Simulation summary

compound & symmetry & system & theory & remark & result & expt. \\
\hline
NaBiO₃ & R3c & initial space group Cc & PBEsol & - & calculated band gap 0.56 eV & NaBiO3 (R-3): band gap 2.53 eV \\
CuAu-type InGaAs₂ & - & under uniaxial strain of +1% in the [110] direction & PET-OMat-S (machine-learned potential) & - & volume 26.8 Å³ per atom & - \\
Ti₂CN & C2/m & C2/m configuration & PBEsol & - & lattice constant a 15.60 Å; lattice constant b 3.005 Å; lattice constant c 5.202 Å; density 5.277 g/cm³; mean distance to the nearest neighbour 2.118 Å; β of the conventional cell 109.4 ° & - \\
3R graphite (C) & - & biaxially strained by +0.75% in the (0001) plane & GFN1-xTB (tight binding) & - & energy relative to the unstrained cell 4.411 meV/atom; mean in-plane stress, positive in tension 10.83 GPa & - \\
Ga₄SbP₃ & P4̄3m & - & revPBE+D3 & - & calculated band gap 0.51 eV & - \\
Mo₃ReS₅Se₃ & Pm & biaxially strained by +0.75% in the (001) plane & PBE & - & density of states within about 0.4 eV of the Fermi level 0.269 states/eV per atom & - \\
Cu₁₂Sn₃Sb & Pmm2 & - & r2SCAN & - & lattice constant a 5.454 Å; lattice constant b 8.521 Å; lattice constant c 4.882 Å; density 9.080 g/cm³; mean distance to the nearest neighbour 2.614 Å; shortest distance from Cu to its first shell of neighbours 2.576 Å & - \\
Al₂SeS & - & ultrathin sheet, under an in-plane biaxial strain of +2% & revPBE & doubtful & ionization potential 5.87 eV & - \\
Bi₂Te₂Se & R3̄m & biaxially strained by -1.5% in the (0001) plane & GFN1-xTB (tight binding) & without LO-TO splitting & highest zone-center phonon frequency 183 cm⁻¹ & unstrained Bi2Te2Se (R-3m): highest zone-centre phonon 154.7 cm⁻¹ (4 K, Raman scattering) \\
tetragonal rutile SnO₂ & - & starting from orthorhombic Pnnm & PBE & - & density 6.634 g/cm³; mean distance to the nearest neighbour 2.089 Å; lattice constant a 4.827 Å; lattice constant c 3.238 Å; shortest distance from Sn to another atom 2.089 Å & density 6950 kg/m³ (tetragonal, 293 K), a = 4.73, c = 3.18 Å (cassiterite) \\
RuGa & Pm-3m & on the lattice of RuSi & SevenNet-l3i5 (machine-learned potential) & - & shear modulus (Hill average) 69.75 GPa; Young's modulus (Hill average) 192.8 GPa; elastic constant C11 376.5 GPa; elastic constant C12 218.7 GPa; elastic constant C44 64.24 GPa; Poisson's ratio (Hill average) 0.382 & - \\
SnNb₂S₆ & P3̄m1 & - & PBE+D3(BJ) & - & density 4.646 g/cm³; mean distance to the nearest neighbour 2.503 Å; lattice constant a 3.448 Å; lattice constant c 17.25 Å; mean distance from the Nb site to its 6 nearest neighbours 2.492 Å & - \\
B₃PAs₂ & Imm2 & biaxially strained by +1.6% in the (100) plane & GFN1-xTB (tight binding) & without LO-TO splitting & highest zone-center phonon frequency 716 cm⁻¹ & - \\
CsCrP₂Se₇ & C2 & under uniaxial strain of -0.5% in the [100] direction & MACE-MPA-0 (machine-learned potential) & - & energy relative to the unstrained cell 0.089 meV/atom; uniaxial stress, positive in tension -0.171 GPa & - \\
Hf3TiSe8 & - & sheet, +1% uniaxial strain in its plane, at right angles to a shortest lattice vector & HSE06 & - & calculated smallest direct gap 0.958 eV & - \\
V₃WO₈ & P1 & - & PBE & - & net magnetic moment 0.42 μB per atom & - \\